Computed values

compound  symmetry  case  method  remark  result  expt.
VLiTe2  R-3m  -  PBEsol  -  average volume per atom 22.6 A^3/atom  -
GeZnO2  P3m1  -  PBEsol  doubtful  length of lattice vector c 19.05 Å; mean distance between the germanium site and the 4 closest atoms 2.284 Å  -
TaZr3Te8  P2/m  -  rev-vdW-DF2  doubtful: it includes the strain energy of another functional's geometry  E_form -0.74 eV/atom  -
PtRu  R-3m  +1% biaxial strain in the (0001) plane, other dimensions held  r2SCAN  without LO-TO splitting  highest optical phonon frequency at Γ 202 1/cm  -
Ni4SiGe3  Pm  +1% uniaxial strain along [001]  optB88-vdW  -  near-Fermi-level density of states (DOS, window half-width ≈ 0.2 eV) 0.304 states/eV per atom  -
MnSmB3Si  Pbam  -  PBE  -  E_form -0.39 eV/atom  -
ZrHfS4  -  two-dimensional (2D) nanosheet, +2.4% uniaxial strain along a shortest lattice vector  HSE06@PBE  -  calculated electronic band gap 2.22 eV  -
NiCo2Ir  P3m1  -  r2SCAN  -  near-Fermi-level density of states (DOS, window half-width ≈ 0.2 eV) 0.961 states/eV per atom; spin polarization around the Fermi energy -54.24 %; largest single-site spin moment (m_max) 1.988 μ_B  -
SnSi3  Pmma  -  PET-OMAD-S (machine-learned potential)  -  average volume per atom 22.9 A^3/atom  -
Mg6SeTe5  Cmmm  +1.6% biaxial strain in the (001) plane  PBEsol  -  frequency of the lowest Γ-point optical mode (negative values denote imaginary frequencies) -65.10 1/cm  -
Mn4Ni3Pd  Im-3m  -  LDA  -  average volume per atom 11.7 A^3/atom  -
PbTaSe2  P-6m2  -  r2SCAN  -  average volume per atom 24.5 A^3/atom  volume 23.96 Å³/atom (diffraction)
Nb3Ta2N5  R-3m  -  r2SCAN  -  average volume per atom 10.7 A^3/atom  -
cristobalite-type boron arsenate  -  +2% uniaxial strain along [110]  PW91  -  calculated electronic band gap 4.33 eV  -
NbTaNa2O6  P4/m  +3% biaxial strain in the (001) plane, other dimensions held  PBE  -  strain energy E_s 17.77 meV/atom; mean in-plane stress σ_∥ (positive = tensile) 7.741 GPa  -
silver sulfide  P21/m  -  PBE0@PBE  -  calculated electronic band gap 2.85 eV  Ag2S (P21/c): band gap 1.14 eV